First-principles data

(11-20) hexagonal cadmium telluride surface, t_film = 11.7 Å / PBE0@PBE / theoretical smallest direct gap 2.746 eV [measured: CdTe (P63mc): band gap 1.47 eV (film, UV-Vis absorption)]
(11-20) AuPdSn2 surface in P-3m1, no. 164, t_film = 4.2 Å / LDA / work function 4.52 eV
CuAlCr4S8 in I-4m2, no. 119, Ni_Cr defect, 1 out of 8 / PBE (remark: doubtful) / net spin moment of the cell 20 μB
(11-20) AgCu surface in R-3m, no. 166, t_film = 9.6 Å / WC / density of states within about 0.2 eV of the Fermi level 0.285 states/eV per atom
(1 0 0) η2-AlCu surface, t_film = 6.0 Å / revPBE (remark: doubtful: it includes the strain energy of another functional's geometry) / surface energy 1.27 J/m²
HfTiO4 (hafnium titanate) in P2/c, no. 13, (0 0 1)-oriented surface, t_film = 7.7 Å / PBE / electron affinity 3.77 eV
Ge2SSe3, 2D slab / r²SCAN (remark: doubtful) / ionization potential 5.73 eV
TiSO in Cmmm, no. 65 / SevenNet-l3i5 (machine-learned potential) (remark: doubtful: the cell and its end members may not have kept one structure) / energy of mixing from TiO2 and TiS2 in the P42/mnm structure 155.4 meV/atom